We ran DFT-LDA on Cr5S8 in P-3m1 (at 2 GPa) and found that its magnetic moment is 1.0 μB per atom. We ran Stillinger-Weber (force field) on 4H-zinc sulphide in P6_3mc (initial space group P63mc, form 1) and found that its volume is 20 Å³ per atom. In the lab, it shows a volume of 19.81 Å³/atom (4-layer polytype, diffraction). When MnFeCoNi5 in Pmm2 is calculated with DFT (PBEsol), the formation energy is -0.1 eV per atom. We ran TPSS on Cr3Pt in P6_3/mmc and found that its theoretical band gap is 0.0 eV. When WTa5N6 in C2/m is calculated with MACE-MPA-0 (machine-learned potential), the volume is 11 Å³ per atom. When Ni2Cu3Al2 in R3m ((0001)-plane biaxial strain: -3%) is calculated with PET-OMat-S (machine-learned potential), the volume is 12 Å³ per atom. When Ca2TiZrO6 in P4/mmm (at 4 GPa) is calculated with mBJ, the electron effective mass is 0.75 electron masses. We ran rev-vdW-DF2 on ordered GeS0.5Se0.5 in P2_1/m (-2.4% axial strain in the [100] direction) and found that its lattice constant a is 4.251 Å, its lattice constant b is 3.827 Å, its lattice constant c is 10.79 Å, its density is 4.847 g/cm³, its mean distance to the nearest neighbour is 2.496 Å and its shortest distance from S to its first shell of neighbours is 2.445 Å. We ran DFT (PBEsol) on Zr2CS MAX phase in P63/mmc (-1.2% biaxial strain in the (11-20) plane) and found that its volume is 15 Å³ per atom. As measured, unstrained Zr2CS (P63/mmc) has a volume of 15.12 Å³/atom (diffraction). We ran r2SCAN+rVV10 on YSc2In2N5 in Cm ((001)-plane biaxial strain: -1%) and found that its electron effective mass is 0.46 electron masses. We ran PBEsol+D3 on AlBNSb in P-6m2 and found that its volume is 19 Å³ per atom. We ran GFN1-xTB (tight binding) on Ga2AlP3 in P3m1 ((0001)-plane biaxial strain: +2.4%) and found that its lowest optical phonon at the zone centre (negative if imaginary) is 46.76 cm⁻¹. We ran HSE06@PBE on HfGeSiN4 in Pm and found that its theoretical smallest direct gap is 3.348 eV. We ran GW (G0W0 from PBE) on Ga2S3 in Imm2 and found that its theoretical smallest direct gap is 2.997 eV. When Ga2S3 (Cc) is measured, the band gap is 3.2 eV. We ran LAK on Li5TaO5 in C2/m and found that its formation energy is -2.6 eV per atom. We ran DFT (PBEsol) on BaSrHf2O6 in Cmmm (-1.5% axial strain in the [100] direction) and found that its energy relative to the unstrained cell is 2.969 meV/atom and its uniaxial stress, positive in tension is -4.341 GPa. When PbSiGe2 in P3m1 is calculated with PET-MAD-S 1.6 (machine-learned potential), the elastic constant C44 is 24.76 GPa. We ran PBE+D3(BJ) on TiPt3SSe7 in P3m1 ((11-20)-plane biaxial strain: -2.4%) and found that its density of states within about 0.4 eV of the Fermi level is 0.301 states/eV per atom, its spin polarisation near the Fermi level is 11.58 %, its largest spin moment on one atom is 0.145 μB, its energy relative to the unstrained cell is 9.176 meV/atom and its mean in-plane stress, positive in tension is -3.195 GPa. When YAl3O6 in C2/m ((001)-plane biaxial strain: -0.75%) is calculated with DFT (PBE), the longest distance from Y to its first shell of neighbours is 2.373 Å and the strain normal to the (001) plane is 0.521 %. We ran DFT (PBE) on c-hafnia and found that its formation energy is -3.4 eV per atom. In experiments on HfO2 (monoclinic, P21/c), the formation enthalpy is -1113 kJ/mol (298 K). When Li7TaS6 in R3 is calculated with DFT-LDA (remark: doubtful), the electron effective mass is 0.66 electron masses. We ran DFT (PBEsol) on InAl2P3 in P3m1 and found that its density is 3.290 g/cm³, its mean distance to the nearest neighbour is 2.390 Å, its lattice constant a is 3.962 Å, its lattice constant c is 9.716 Å and its mean distance from the P site to its 4 nearest neighbours is 2.429 Å. When berlinite aluminium phosphate is calculated with DFT-LDA, the theoretical smallest direct gap is 5.356 eV. We ran PBE+D3(BJ) on Mo2SSe2Te in P3m1 ((0001)-plane biaxial strain: +0.5%) and found that its volume is 20 Å³ per atom. We ran PET-MAD-S 1.6 (machine-learned potential) on Rb3Cl2Br in P-6m2 and found that its bulk modulus is 15 GPa. When LaLuAl2O6 in P-3m1 is calculated with DFT (PBE), the volume is 13 Å³ per atom. We ran DFT (r2SCAN) on half-Heusler YNiBi in F-43m and found that its volume is 22 Å³ per atom. We ran DFT (PBE) on wurtzite HgS in P63mc (-2.4% uniaxial strain along [11-20]) (remark: without LO-TO splitting) and found that its highest zone-center phonon is 268 cm⁻¹. Experimentally, unstrained HgS (P3121) has a highest zone-centre phonon of 342 cm⁻¹ (Raman and infrared spectroscopy). We ran GW (G0W0 from PBE) on 3C-silicon carbide in F-43m (strained +3.6% in shear between [001] and [110]) and found that its theoretical band gap is 2.0 eV. When unstrained SiC (3C, F-43m) is measured, the band gap is 2.36 eV (300 K). We ran DFT (PBEsol) on TaNb2N3 in Immm and found that its density of states within about 0.2 eV of the Fermi level is 0.441 states/eV per atom. We ran rVV10 on gallium(III) nitride in Fmm2 (at 1.5 GPa) and found that its volume is 14 Å³ per atom. As measured, GaN (P63mc) at ambient pressure has a volume of 11.52 Å³/atom (diffraction). We ran BLYP on orthorhombic TiNiSi and found that its density of states within about 0.4 eV of the Fermi level is 0.558 states/eV per atom.